Calculated properties

Within CAM-B3LYP, NaInSe₂ [R3̄m, #166] (r2SCAN-optimized structure) is found to have a calculated band gap Eg of 4.3 eV. CsCl-type TlBr [Pm-3m] (on the r2SCAN+rVV10 structure) was studied in CAM-B3LYP, where its calculated band gap Eg equals 5.0 eV. Experiment gives it a band gap of 2.68 eV (CsCl type, indirect). LiSrAlF₆ (LiSAF) was studied in HSE06, where its calculated band gap Eg equals 9.7 eV. As measured, it has an optical gap of 10.4 eV (optical absorption edge). perovskite LaScO₃ was studied in LAK, where its calculated band gap Eg equals 4.7 eV. Measurements on it find a band gap of 6.0 eV (onset of optical conductivity). In₄(P₂S₆)₃ [P2₁/c, #14] was studied in r²SCAN, where its calculated band gap Eg equals 1.9 eV. K2Hg3Sn2S8 [Aea2] (on the r2SCAN+rVV10 structure) was studied in evGW0, where its calculated band gap Eg equals 2.7 eV. Measurements on it find a band gap of 2.4 eV (α, orthorhombic). Within HISS, CsTmZnTe₃ [Cmcm, #63] (at the r2SCAN+rVV10 geometry) (remark: 4f levels left out) is found to have a calculated band gap Eg of 2.4 eV. Ce2O3 [P-3m1] (on the r2SCAN+U structure) was studied in r2SCANh, where its calculated band gap Eg equals 2.1 eV. Measurements on it find a band gap of 2.4 eV. Within GGA-PBE, spinel HgIn₂S₄ is found to have a calculated band gap Eg of 0.3 eV. When it is measured, the band gap is 2.0 eV (spinel). NaAsSe₂ [Pbca, #61] (at the r2SCAN+rVV10 geometry) was studied in HISS, where its calculated band gap Eg equals 1.8 eV. In experiments on NaAsSe2 (Pc), the band gap is 1.75 eV (powder, optical absorption edge). Ag₃CuS₂ [I4₁/amd, #141] (r2SCAN-optimized structure) was studied in HSE06 with spin-orbit coupling, where its calculated band gap Eg equals 0.9 eV. In the lab, it shows a band gap of 1.05 eV (jalpaite, 298 K, direct). CsCu₂I₃ [Cmcm, #63] (at the r2SCAN+rVV10 geometry) was studied in LC-ωPBE, where its calculated band gap Eg equals 7.9 eV. Within r2SCANh, Ba5In4Te4S7 [Imm2] is found to have a calculated band gap Eg of 2.2 eV. Experiment gives Ba5In4Te4S7 (Imm2) a band gap of 2.13 eV (optical absorption edge). Within HLE17, rock salt BaO [Fm3̄m, #225] (r2SCAN-optimized structure) is found to have a calculated band gap Eg of 3.2 eV. Measurements on BaO (Fm-3m) find a band gap of 3.95 eV. In(OH)₃ [R3̄, #148] (r2SCAN-optimized structure) was studied in PBEsol with ACBN0's U's, where its calculated band gap Eg equals 5.7 eV. As measured, In(OH)3 (cubic, Im-3) has a band gap of 4.99 eV (powder, UV-vis diffuse reflectance). Within HSEsol, ZrSeS [P3m1, #156] is found to have a calculated band gap Eg of 1.2 eV. In the lab, ZrSeS (alloy, P-3m1) shows a band gap of 1.32 eV (optical absorption). Within GGA-PBE, Hg₂SO₄ [P2/c, #13] is found to have a calculated band gap Eg of 2.2 eV. Tl₂Hg₃Te₄ [C2/c, #15] was studied in HSE06, corrected for spin-orbit coupling, where its calculated band gap Eg equals 1.4 eV. Measurements on Tl2Hg3Te4 (C2/c) find an optical gap of 0.9 eV (at an unstated temperature). Within QSGW, Nowotny–Juza LiZnP (r2SCAN-optimized structure) is found to have a calculated band gap Eg of 2.4 eV. In experiments on it, the band gap is 2.04 eV (optical measurement at room temperature). Within evGW0, P₂Se₅ [P2₁/c, #14] (at the r2SCAN+rVV10 geometry) is found to have a calculated band gap Eg of 2.5 eV. K₂B₄O₇ [P1̄, #2] was studied in HSE06, where its calculated band gap Eg equals 6.5 eV. huanzalaite (MgWO₄) (r2SCAN-optimized structure) was studied in HSE06, where its calculated band gap Eg equals 4.9 eV. Experimentally, it has an optical gap of 4.17 eV (at an unstated temperature, by ultraviolet–visible spectroscopy, on a sample made by solid-state reaction). rock salt CdO was studied in r²SCAN, where its calculated band gap Eg equals 0.1 eV. In experiments on it, the band gap is 0.8 eV. half-Heusler HfPdSn [F-43m] was studied in vdW-DF2, where its calculated band gap Eg equals 0.4 eV.